Formula; Space group; Case; Method; Remark; Result; experiment
AlBNSb; P3m1; (11-20) surface, 3.4 Å film; PET-OMat-S (machine-learned potential); -; surface energy 0.2 J/m²; -
ZrSiC₂; P6₃mc; -; HSE06@PBE; -; calculated band gap 1.4 eV; -
WMoN₂(100); Pmm2; d_slab = 4.3 Å; PBEsol; -; density of states within about 0.2 eV of the Fermi level 0.704 states/eV per atom; -
SrCa₃O₄; C2/m; -; rigid-ion Morse (force field); -; "shear modulus (Hill average) 57.94 GPa; Young's modulus (Hill average) 146.9 GPa"; -
CrB-type tantalum monoboride(001); -; d_slab = 6.3 Å; r2SCAN; -; work function 3.6 eV; TaB (Cmcm): work function = 2.9 eV
Pb₃Sn₃S₅Se; Cm; -; PBEsol; -; "lattice constant a 13.78 Å; lattice constant b 4.142 Å; lattice constant c 11.76 Å"; -
Ag₅PS₄Cl₂; Amm2; S-site As (4-fold site), 1 of 12 replaced; PBEsol; -; "lattice constant a 7.389 Å; lattice constant b 11.00 Å; lattice constant c 6.104 Å; mean distance from the doped site to its nearest neighbour 2.254 Å; change in volume per atom 0.735 %"; -
TaMoS₄; Cm; -; PBE+D3(BJ); -; density of states within about 0.2 eV of the Fermi level 0.452 states/eV per atom; -
CdZn₃S₂Se₂; P3m1; -; HSE06@PBE; -; "calculated widest gap near the Fermi level 1.754 eV; calculated gap between filled and empty levels 1.754 eV"; -
Th₃B₂C₃(110); P2/m; d_slab = 7.8 Å; r2SCAN; -; density of states within about 0.2 eV of the Fermi level 0.262 states/eV per atom; -
WMoS₄; R3m; neutral W-site vacancy, 24-site supercell; LDA; -; largest spin moment on one atom 0.000 μB; -
MgCdZnO₃; P3m1; -; PBEsol; -; "lattice constant a 3.345 Å; lattice constant c 16.37 Å"; -
ilmenite-type ZnSnO3; R-3; (0001) surface, 14.3 Å film; PBE+D3(BJ); -; electron affinity 5.4 eV; -
Ge2SSe; Pmc21; sheet, 3 layers; rev-vdW-DF2; -; calculated smallest direct gap 1.077 eV; bulk Ge2SSe (alloy, Pnma): smallest direct gap = 1.38 eV (polarised absorption and photoreflectance)
MnCo₂; P-3m1; Mn-site Cr, 1 of 9 replaced; WC; -; density of states within about 0.4 eV of the Fermi level 1.502 states/eV per atom; -
InGaAsBi(11-20); R3m; d_slab = 11.0 Å; PBEsol; -; surface energy 0.5 J/m²; -
In₃GaTeSe₃; Cm; -; SevenNet-0+D3(BJ) (machine-learned potential); -; volume 30 Å³ per atom; -
trimagnesium diantimonide; P-3m1; Mg-site Li (7-fold site), 1 of 27 replaced; r2SCAN; -; "lattice constant a 4.566 Å; lattice constant c 7.214 Å; mean distance from the doped site to its 7 nearest neighbours 2.998 Å; change in volume per atom -0.477 %"; -
NbMoC₂; Pmm2; neutral C-site vacancy (next to 4 Mo and 2 Nb), 32-atom cell, chemical potentials of the pure elements; PET-OMAD-S (machine-learned potential); -; defect formation energy 1.4 eV; -
Ge₄SnSiN₈; Pm; -; PBE+D3(BJ); -; calculated band gap 1.7 eV; -
GeSiN₂O(010); Cm; d_slab = 4.5 Å; PBEsol; -; ionization potential 6.3 eV; -
In₂GaSb₂As(100); Imm2; d_slab = 8.8 Å; r2SCAN+D4; doubtful: it includes the strain energy of another functional's geometry; surface energy 0.5 J/m²; -
TiZrN₂; R-3m; neutral N-site vacancy, 28-site supercell; PBE; -; "mean outward shift of the defect site's first shell of neighbours 0.087 Å; largest shift of a host atom 0.124 Å"; -
YInSc₈Ga₂N₁₂; C2/m; -; HSEsol; -; calculated band gap 1.4 eV; -